| Crystal | Symmetry | System | Theory | Theoretical band gap [eV] | experiment |
|---|---|---|---|---|---|
| rhombohedral Cd₃SnSe₂Te₂ | R3m | - | HSE | 0.00 | - |
| tetragonal Rh₂RuTa | P4/mmm | - | HSE | 0.00 | - |
| tetragonal In₂B₂AsSb₃ | P-4m2 | - | MS1 | 0.00 | - |
| ScAl5N6 | P31m | on the lattice of GaAl5N6 | B3LYP | 5.87 | - |
| hexagonal AuCuBa₂ | P6₃/mmc | -0.75% uniaxial deformation along [1-100] | GGA-PBEsol | 0.00 | - |
| Heusler SnMnCo₂ | - | - | HSE | 0.00 | - |
| monoclinic BaAs₂ | C2/c | - | HSE | 0.00 | - |
| tetragonal CoNbTiSi₂ | I-4m2 | pressurized to 7.5 GPa | GGA-PBEsol | 0.00 | - |
| tetragonal PdLi₂H₄ | I4/mmm | - | HSE | 2.39 | - |
| ZrCoBi | F-43m | - | DSH+SOC | 0.83 | - |
| cubic RhTiSb | F-43m | using the TiRhBi cell parameters | HSE | 1.40 | - |
| monoclinic Mg₂SrCs₂S₄ | C2/m | +1.6% biaxial strain parallel to (001) | TASK | 4.91 | - |
| HfSTe | P63mc | - | DFT-LDA | 0.00 | - |
| α-Ti | P6₃/mmc | +2.4% biaxial strain parallel to (10-10), zero out-of-plane strain | HSE | 0.00 | unstrained Ti (P63/mmc): band gap = 0 eV (a metal, no gap) |
| Ga4AlP3As2 | R3m | - | HSE | 2.04 | - |
| trigonal La₃Te₂S | P-3m1 | pressurized to 6 GPa | HSE | 0.00 | - |
| Ga3Al2NSb4 | R3m | - | HSE | 0.00 | - |
| tetragonal Ga₂Hg₂Sr | I4/mmm | - | r²SCAN | 0.00 | - |
| Sr2ZrPbO6 | P21/c | - | HSE | 3.78 | - |
| rhombohedral GaIn₄N₄Sb | R3m | - | HSE | 0.00 | - |
| monoclinic AgNiPt₈ | P2/m | - | PBEsol+DMFT | 0.00 | - |
| rhombohedral ZnCs₄Sb₂ | R-3m | - | HSE | 1.37 | - |
| 3R-TaSe2 | R3m | - | HISS | 0.00 | band gap = 0 eV (a metal, no gap) |
| Sr3Ta2O8 | R-3m | - | HSEsol | 5.61 | - |